L12 yttrium trialuminide by r2SCAN => VRH Poisson's ratio 0.170, isotropic aggregate VP 6.848 km s⁻¹, isotropic aggregate VS 4.319 km s⁻¹, elastic-constant Debye temperature TD 529.2 K
half-Heusler niobium iron antimonide, at 6 GPa by PET-OMAD-S (machine-learned potential) => isotropic shear modulus μ (Hill approximation) 80.44 GPa, polycrystalline Young's modulus (Hill) 213.0 GPa, single-crystal elastic constant C11 353.0 GPa, single-crystal elastic constant C12 126.0 GPa, single-crystal elastic constant C44 63.68 GPa, VRH Poisson's ratio 0.324
anti-rutile dititanium nitride, +2.4% uniaxial strain along [110] by LDA => V/N 11.9 A^3/atom [lab value: unstrained Ti2N (P42/mnm): volume 12.37 Å³/atom (diffraction)]
TiSiC2 (#156), -1% uniaxial strain along [1-100] by PBEsol => isotropic aggregate VS 4.636 km s⁻¹, elastic-constant Debye temperature TD 685.3 K
wurtzite GaN (P63mc), -2% uniaxial strain along [0001] by PBEsol => isotropic shear modulus μ (Hill approximation) 106.4 GPa, polycrystalline Young's modulus (Hill) 271.1 GPa, single-crystal elastic constant C11 350.1 GPa, single-crystal elastic constant C12 136.4 GPa, single-crystal elastic constant C13 110.8 GPa [lab value: unstrained GaN (P63mc): shear modulus 118 GPa, Young's modulus 294 GPa, C12 145 GPa (single crystal, 300 K), C13 106 GPa (single crystal, 300 K); unstrained GaN (wurtzite, P63mc): C11 390 GPa (single crystal, bulk)]
L12 PtCu3, +1.5% biaxial strain in the (111) plane by PBEsol => lowest q = 0 optical phonon frequency ν_opt (minus sign if imaginary) 133.0 cm⁻¹, ρph(300 K) in the ab plane 3.423 micro-ohm cm, c-axis resistivity due to electron-phonon scattering at room temperature 2.967 micro-ohm cm, electron-phonon coupling constant λ 0.117, 300 K electron mean free path 29.91 nm [lab value: unstrained PtCu3 (Pm-3m): resistivity 2.7 μΩ cm (298 K, ordered, phonon part only); unstrained PtCu3 (ordered L1_2, Pm-3m): resistivity 2.7 μΩ cm (298 K, phonon part only, residual resistivity subtracted)]
RuCuAl2 (#123) by PBEsol => lowest q = 0 optical phonon frequency ν_opt (minus sign if imaginary) 144.8 cm⁻¹, ρph(300 K) in the ab plane 8.650 micro-ohm cm, c-axis resistivity due to electron-phonon scattering at room temperature 11.19 micro-ohm cm, electron-phonon coupling constant λ 0.300, 300 K electron mean free path 15.46 nm
LiI (Fm-3m) by LDA => VRH Poisson's ratio 0.228, isotropic aggregate VP 3.284 km s⁻¹, isotropic aggregate VS 1.949 km s⁻¹, elastic-constant Debye temperature TD 221.1 K [lab value: Poisson's ratio 0.261 (rock salt, single crystal, 295 K, Hill average of single-crystal constants, ultrasonic pulse), longitudinal speed of sound 2.844 km/s (NaCl structure, polycrystal, derived from elastic constants and density, VRH average), transverse speed of sound 1.609 km/s (NaCl structure, polycrystal, derived from elastic constants and density, VRH average), Debye temperature 179.8 K (rock salt, single crystal, 295 K, from elastic constants, from Hill average velocities, ultrasonic pulse)]
rock-salt barium monosulfide, +1% biaxial strain in the (001) plane by PBE (remark: doubtful) => CBM effective mass 0.45 m_e
ScPdSb (#216), on the lattice of ScNiSb by r2SCAN => calculated electronic band gap 0.41 eV [lab value: unstrained ScPdSb (F-43m): band gap 0.23 eV]
MgCu2 (#191) by PBEsol => electron-phonon resistivity at 300 K 5.6 micro-ohm cm [lab value: MgCu2 (Fd-3m): resistivity 5.24 μΩ cm (298 K, printed as conductivity)]
NbIr3 (Pm-3m) by vdW-DF2 => near-Fermi-level density of states (DOS, window half-width ≈ 0.2 eV) 0.453 states/eV per atom, Fermi-surface average of vF 5.730 10⁵ m/s, isotropic shear modulus μ (Hill approximation) 160.7 GPa, polycrystalline Young's modulus (Hill) 398.4 GPa, single-crystal elastic constant C11 418.4 GPa, single-crystal elastic constant C12 173.9 GPa
Ta2RuCu (P4mm) by PBEsol => V/N 15.1 A^3/atom
cubic dilithium sulfide by PBEsol => single-crystal elastic constant C44 34.17 GPa, VRH Poisson's ratio 0.185, isotropic aggregate VP 7.178 km s⁻¹, isotropic aggregate VS 4.464 km s⁻¹, elastic-constant Debye temperature TD 593.0 K
Hf2CN (#123) by LDA (remark: doubtful: it includes the strain energy of another functional's geometry) => formation energy referenced to the Fm-3m phases of HfC and HfN -61.01 meV atom⁻¹
calcite-type scandium orthoborate (#167), at 1.5 GPa by HSE06 => calculated min. direct gap 6.414 eV
Sr5CaN2Bi2 (I4/mmm) by PET-OMAD-S (machine-learned potential) => enthalpy of formation -0.98 eV atom⁻¹
titanium(IV) selenide (#60) by PBEsol => near-Fermi-level density of states (DOS, window half-width ≈ 0.4 eV) 0.413 states/eV per atom
Pt2CuAg (#123) by EAM (force field) => single-crystal elastic constant C44 92.85 GPa, VRH Poisson's ratio 0.360, isotropic aggregate VP 4.293 km s⁻¹, isotropic aggregate VS 2.009 km s⁻¹, elastic-constant Debye temperature TD 278.2 K
BaRu2P2 (I4/mmm) by PBE => V/N 20.1 A^3/atom
NiAs-type SnCu (P63/mmc), +2% uniaxial strain along [0001], other dimensions held by LDA (remark: doubtful) => uniaxial stress (tension positive) 3.393 GPa
rhombohedral germanium(II) telluride by LDA => V/N 25.6 A^3/atom [lab value: GeTe (Fm-3m): volume 27.16 Å³/atom (diffraction)]
TiHfCN (#123) by PBEsol => elastic-constant Debye temperature TD 679.2 K
ordered Cd0.5Zn0.5S (#115), on the lattice of CdZnSe2 by WC => hole effective mass (harmonic mean over directions) 0.268 m_e